DFT results

We ran MVS on orthorhombic silver gallium telluride (Amm2, No. 38) and found that its density of states within about 0.4 eV of the Fermi energy is 0.176 states/eV per atom.
When tetragonal HfPtO₄ (I4₁md, No. 109) is calculated with B3PW91, the computed direct band gap is 3.078 eV.
When TiSnPtS6 (P-31c) is calculated with optB86b-vdW, the computed energy band gap is 0.52 eV.
When MnFe2Ni5 (Cmmm) is calculated with DFT-LDA, the density of states within about 0.2 eV of the Fermi energy is 1.084 states/eV per atom, the degree of spin polarisation around EF is -6.63 % and the maximum local spin moment is 2.530 μB.
When hexagonal ScSeF (P6₃mc, No. 186) is calculated with HSE06 hybrid DFT, the formation energy per atom is -2.75 eV per atom.
When monoclinic BaPbIn₄O₈ (Pm, No. 6) is calculated with vdW-DF3-opt2, the conduction-band effective mass is 0.54 mₑ.
We ran PET-MAD-S 1.6 (machine-learned potential) on trigonal Mg₄S₂SeTe (P3m1, No. 156) and found that its mean atomic volume is 26.1 Å3/atom.
We ran HSE06 hybrid DFT on triclinic Ag₄SiGeS₆ (P1, No. 1) and found that its computed energy band gap is 2.00 eV.
We ran HSE12s on trigonal HfPtS₃Te (P3m1, No. 156) (+1.5% uniaxial strain along [0001]) and found that its computed energy band gap is 0.85 eV.
We ran DFT-LDA on cristobalite-type PNO (I2₁2₁2₁, No. 24) and found that its mean atomic volume is 12.2 Å3/atom.
We ran PBE+U on pyrochlore Gd₂Mn₂O₇ and found that its magnetic moment is 1.82 μB/atom.
When CoCN2 (P63/mmc) is calculated with DFT (PBEsol), the bulk modulus is 191 GPa.
When TiMoTaC3 (C2) is calculated with WC, the density of states within about 0.4 eV of the Fermi energy is 0.398 states/eV per atom.
We ran r²SCAN+D3(BJ)-ATM on tetragonal In₈As₇Sb (P4̄m2, No. 115) (+3.6% biaxial strain in the (001) plane, other dimensions held) and found that its ΔE vs. the undeformed cell is 26.35 meV atom⁻¹ and its mean biaxial stress (tension positive) is 3.793 GPa.
We ran DFT-LDA on orthorhombic C₂N₂S (Pbca, No. 61) and found that its computed direct band gap is 3.538 eV.
When monoclinic LiTa₃O₈ (P2₁/c, No. 14) is calculated with r2SCAN meta-GGA, the formation energy per atom is -3.04 eV per atom.
When hexagonal Ga₂TeSe (P6₃mc, No. 186) (-1.6% biaxial strain in the (0001) plane) is calculated with r²SCAN+D3(BJ), the min. optical phonon freq. at Γ (imag. as negative) is 17.39 cm⁻¹.
When orthorhombic In₂GaP₃ (Immm, No. 71) is calculated with HSE06 hybrid DFT, the density of states within about 0.2 eV of the Fermi energy is 0.448 states/eV per atom.
We ran PBEsol+DMFT on Fe4IrNiSi2 (P-4m2) and found that its largest paramagnetic-state d-shell local moment at long times is 2.407 μB and its maximum short-time (τ = 0) d-shell moment is 2.647 μB.
When LaLiCdAs2 (P3m1) (+0.75% biaxial strain in the (0001) plane) is calculated with PET-OMAD-S (machine-learned potential), the mean atomic volume is 23.5 Å3/atom.
When orthorhombic ScInSi₂O₇ (Imma, No. 74) is calculated with MGGAC, the computed energy band gap is 3.88 eV.
When cubic UNi₄Al (F4̄3m, No. 216) (+2% biaxial strain in the (001) plane) is calculated with r²SCAN+rVV10 (remark: doubtful: the average over energy may be far from the value at the Fermi level itself, and can even change the other way), the density of states within about 0.2 eV of the Fermi energy is 1.203 states/eV per atom.
We ran HSE06+D3 on monoclinic magnesium metagermanate (P2₁/m, No. 11) and found that its a-axis lattice constant is 5.521 Å, its lattice constant b is 2.974 Å, its unit-cell parameter c is 7.459 Å, its ρ is 3.967 g/cm^3, its average nearest-neighbor distance is 1.785 Å and its β angle of the conventional unit cell is 97.85 degrees. When MgGeO3 (ilmenite, R-3) is measured, the density is 4.97 g/cm³.
We ran r2SCAN meta-GGA on monoclinic Ag₂HfS₂Se (C2/m, No. 12) (+2% uniaxial strain along [010]) (remark: doubtful) and found that its conduction-band effective mass is 0.53 mₑ.
We ran PBEsol+U+D3(BJ) on double perovskite cesium sodium scandium chloride (remark: doubtful) and found that its conduction-band effective mass is 2.16 mₑ.
We ran r2SCAN meta-GGA on B19 TiPd (Pmma) (-3.6% uniaxial strain along [100], other dimensions held) and found that its density of states within about 0.2 eV of the Fermi energy is 1.011 states/eV per atom, its mean Fermi velocity ⟨vF⟩ is 3.211 10⁵ m/s and its uniaxial normal stress (compression negative) is -10.69 GPa.
We ran DFT (PBEsol) on trigonal Mg₃Zn₃SeTe₅ (P3m1, No. 156) and found that its computed energy band gap is 0.95 eV.
We ran GFN1-xTB (tight binding) on Ga2Al4P5As (P3m1) (-1.5% biaxial strain in the (0001) plane) and found that its mean atomic volume is 21.3 Å3/atom.
We ran HSEsol on orthorhombic Zr₃CuAs (Cmcm, No. 63) (remark: doubtful: it relaxed to a cell whose proportions differ from the given one's by over 8%) and found that its density of states within about 0.2 eV of the Fermi energy is 0.647 states/eV per atom.
We ran PET-MAD-S 1.6 (machine-learned potential) on hexagonal VMoP₂ (P6̄m2, No. 187) and found that its bulk modulus is 187 GPa.
We ran PET-MAD-S 1.6 (machine-learned potential) on orthorhombic LaZn₂ (Imma, No. 74) and found that its mean atomic volume is 22.0 Å3/atom. When LaZn2 (Imma) is measured, the volume is 23.00 Å³/atom (diffraction).
We ran DD-RSH-CAM on N (R-3c) and found that its computed energy band gap is 14.97 eV. When N2 (Pa-3) is measured, the optical gap is 8.5 eV (film, 6 K, VUV absorption).